First-principles data

monoclinic RbBe$_4$As$_2$P (C2/m) / HSE / calculated smallest direct gap 1.481 eV
trigonal Sn$_3$Br$_4$I$_2$ (P$\bar{3}$m1) / MGGAC / calculated smallest direct gap 2.373 eV
orthorhombic Ag$_2$ZnBr$_4$ (Aem2) / r²SCAN / calculated smallest direct gap 1.791 eV
orthorhombic B$_7$N$_3$P$_3$As (Imm2), at p = 4 GPa / HSE / calculated smallest direct gap 1.085 eV
rock-salt CaO (Fm-3m), -2.4% uniaxial strain along [110] / r2SCAN+rVV10 / calculated smallest direct gap 4.443 eV [expt.: unstrained CaO (NaCl type, Fm-3m): smallest direct gap = 6.88 eV (single crystal, 2 K, direct gap at X point)]
monoclinic Ir$_2$SbAsS$_2$ (P2$_1$) / TASK / calculated smallest direct gap 2.084 eV
triclinic C$_4$H$_{16}$B$_5$NO$_{11}$ (P1), under biaxial strain of -1.5% in the (001) plane / HSE06+D3 / calculated smallest direct gap 7.260 eV
orthorhombic BaLuAgS$_3$ (Cmcm), under biaxial strain of -0.5% in the (001) plane / HSE / calculated smallest direct gap 2.793 eV
moganite (SiO$_2$) (C2/c), under uniaxial strain of -3% in the [100] direction / DD-r2SCANH / calculated smallest direct gap 10.58 eV [expt.: unstrained SiO2 (P42/mnm): optical gap = 8.75 eV (single crystal, 290 K, optical absorption threshold)]
rhombohedral Mg$_2$Hg$_2$SSe$_3$ (R3m), under uniaxial strain of +1.5% in the [1$\bar{1}$00] direction / LDA (remark: doubtful: the gap is so narrow that the bands may be crossed or inverted) / calculated smallest direct gap 0.051 eV
AlLuO3 (R-3c) / LDA / calculated smallest direct gap 3.308 eV
monoclinic Cs$_2$BaPb$_2$Te$_4$ (C2/m), [001], [010] shear strain component = +1.2% / GW (G₀W₀@HSE06) / calculated smallest direct gap 1.705 eV
monoclinic PtGe$_3$SSe$_3$ (Cm) / r²SCAN (remark: doubtful: it relaxed to a cell whose proportions differ from the given one's by over 8%) / calculated smallest direct gap 1.183 eV
orthorhombic InBiO$_4$ (Cmcm) / DD-RSH-CAM / calculated smallest direct gap 2.743 eV
ZnSe (R3m) / HSE / calculated smallest direct gap 2.361 eV [expt.: ZnSe (cubic, F-43m): band gap = 2.8 eV]
triclinic C$_7$H$_7$BrN$_2$S (P$\bar{1}$), at p = 2 GPa / rVV10 / calculated smallest direct gap 2.972 eV
Bi2O2Se (I4/mmm), +1.5% shear strain between [001] and [100] / LDA / calculated smallest direct gap 1.518 eV
monoclinic ScBi$_2$SeS$_3$Cl (Cm), under biaxial strain of +1.5% in the (001) plane / HSE / calculated smallest direct gap 2.798 eV / energy relative to the unstrained cell 2.954 meV/atom / mean in-plane stress, positive in tension 1.309 GPa
WMoS4 (Cm) / HSEsol / calculated smallest direct gap 2.139 eV [expt.: WMoS4 (alloy, P63/mmc): smallest direct gap = 1.92 eV (80 K, reflectance)]
Mg6Te5Se (C2/m), -2.4% uniaxial strain along [010] / TPSSh / calculated smallest direct gap 1.428 eV
rhombohedral Lu$_2$CCl$_2$ (R$\bar{3}$m) / rev-vdW-DF2 / calculated smallest direct gap 0.993 eV
triclinic C$_{14}$H$_{16}$Cl$_2$N$_2$O$_6$ (P$\bar{1}$), under biaxial strain of -1.2% in the (100) plane / r2SCAN+D4 / calculated smallest direct gap 1.682 eV
monoclinic C$_5$H$_4$N$_2$O$_2$ (P2$_1$/m), [010] axis strained by -3%, remaining dimensions unchanged / rVV10 / calculated smallest direct gap 2.691 eV
trigonal Cd$_2$Al$_2$Se$_3$Te$_2$ (P$\bar{3}$m1) / rMS-RPBEl / calculated smallest direct gap 1.261 eV